First-principles data

| Crystal | Space group | System | expt. | Theory | Remark | Result |
|---|---|---|---|---|---|---|
| Zn2GaAl3O8 | Cm | -3% uniaxial strain parallel to [001] | - | GGA-PBE | - | E(ε) − E(0) 4.825 meV atom⁻¹; uniaxial stress (tension positive) -4.817 GPa |
| GeS | - | 2D sheet, -1.2% equibiaxial in-plane strain | - | GLLB-SC | - | CBM effective mass 0.39 m₀ |
| MgZn2O3 | Cm | +3.6% biaxial strain in the (100) plane, other dimensions held | - | r²SCAN | - | CBM effective mass 0.24 m₀ |
| In2AlAs3 | I-4m2 | -3% uniaxial strain parallel to [110] | - | MACE-MPA-0 (machine-learned potential) | - | volume per atom 27.2 Å^3/atom |
| HfTa2NbSi4 | Pmm2 | - | - | LDA | - | ΔHf -0.38 eV per atom |
| Ru3NiSi4 | Pm | (100) biaxial strain, ε = -1.2% | - | GGA-PBEsol | - | longest Ru bond length in the first coordination shell 2.464 Å; out-of-plane strain normal to (100) 1.016 % |
| GeC | - | sheet, +0.8% uniaxial strain along a shortest lattice vector | - | PET-MAD-S 1.6 (machine-learned potential) | - | lowest zone-center optical phonon frequency (negative if imaginary) 269.7 cm-1 |
| P | - | 2D sheet, -1.6% equibiaxial in-plane strain | - | revPBE | - | lowest zone-center optical phonon frequency (negative if imaginary) 137.8 cm-1 |
| Y2PCl3 | P4/mmm | (100) biaxial strain, ε = -1.5% | - | MACE-MPA-0 (machine-learned potential) | - | volume per atom 27.0 Å^3/atom |
| AgRu3Si2 | P6/mmm | - | - | GGA-PBEsol | - | magnetic moment per atom 0.32 μB per atom |
| NiO | Fm-3m | at 5 GPa | NiO (Fm-3m): highest zone-centre phonon 399 cm⁻¹ (at room temperature, by infrared reflectivity, on a single crystal) | GGA-PBE | doubtful; without LO-TO splitting | ω_max(Γ) 358 cm-1 |
| tetragonal GeO2 | - | +1% uniaxial strain parallel to [100] | unstrained GeO2 (P42/mnm): volume 9.20 Å³/atom (diffraction) | rigid-ion Morse (force field) | - | volume per atom 9.4 Å^3/atom |
| ordered Ge0.5Si0.5O2 | I41md | -1% uniaxial strain parallel to [110] | - | GGA-PBEsol | - | strain averaged over the two transverse directions 0.321 % |
| Mn2PtCo | C2/m | at 7.5 GPa | - | r²SCAN | - | DOS within ~0.2 eV of EF 1.366 states/eV per atom; mean Fermi speed 2.805 10⁵ m/s |
| ordered Sn0.4375Si0.5625 | R3m | - | - | LDA | doubtful: the k-points may have missed a band edge, or a crossing of bands | calculated band gap 0.18 eV |
| omega-Nb | P6/mmm | - | Nb (Im-3m): density 8.57 g/cm³ (at STP) | r²SCAN | - | ρ 8.414 g/cm^3; mean nearest-neighbour (NN) spacing 2.659 Å; cell length a 4.887 Å; lattice constant c 2.659 Å; mean first-shell distance at the Nb site 2.993 Å |
| ordered AlSe0.5S0.5 | P3m1 | - | - | MACE-MPA-0+D3(BJ) (machine-learned potential) | - | volume per atom 23.6 Å^3/atom |
| LaGa2 | P6/mmm | - | a = 4.313, c = 4.415 Å (diffraction) | GGA-PBE | - | ρ 6.388 g/cm^3; mean nearest-neighbour (NN) spacing 2.783 Å; cell length a 4.332 Å; lattice constant c 4.453 Å; La-site bond length averaged over the 12 nearest neighbours 3.348 Å |
| SnC3 | P-4m2 | - | - | GGA-PBE | - | G_VRH 125.7 GPa; Hill-averaged Young's modulus 310.9 GPa; single-crystal elastic constant C11 386.3 GPa; single-crystal elastic constant C12 46.74 GPa; single-crystal elastic constant C13 115.0 GPa |
| ordered InP0.5Sb0.5 | R-3m | - | - | PET-OMat-S (machine-learned potential) | - | ΔHf 0.02 eV per atom |
| BaSrAsI | R3m | - | - | GGA-PBEsol | - | CBM effective mass 0.42 m₀ |
| S | P3221 | (0001) biaxial strain, ε = +1.5% | unstrained S (Fddd): volume 25.78 Å³/atom (diffraction) | rev-vdW-DF2 | - | volume per atom 24.1 Å^3/atom |
| HfZr2TiN4 | Pmm2 | - | - | r²SCAN | - | DOS within ~0.2 eV of EF 0.276 states/eV per atom |
| NbWO5 | Amm2 | - | - | SevenNet-l3i5 (machine-learned potential) | - | lowest zone-center optical phonon frequency (negative if imaginary) -96.26 cm-1 |
| Ga4AlN5 | R3m | - | - | PET-MAD-S 1.6 (machine-learned potential) | - | ΔHf -0.87 eV per atom |
| TlGaTe2 | I4/mcm | - | volume 30.48 Å³/atom (diffraction) | GGA-PBEsol | - | volume per atom 29.5 Å^3/atom |
| NbMoS2Se2 | Pm | - | - | LDA | - | DOS within ~0.2 eV of EF 0.581 states/eV per atom |
| LuOBiS2 | P4/nmm | - | - | MACE-MPA-0+D3(BJ) (machine-learned potential) | - | volume per atom 20.6 Å^3/atom |
| Mn2Cu3 | C2/m | (001) biaxial strain, ε = +3% | - | GGA-PBEsol | - | magnetic moment per atom 1.32 μB per atom |
| CsWN2F | P4/mmm | - | - | r²SCAN | - | DOS within ~0.2 eV of EF 0.372 states/eV per atom |
| Sc2Ni2N3I3 | P-6m2 | - | - | GGA-PBE | - | calculated band gap 0.00 eV |
| NbPtS2Se2 | P3m1 | - | - | LDA | - | DOS within ~0.2 eV of EF 0.463 states/eV per atom |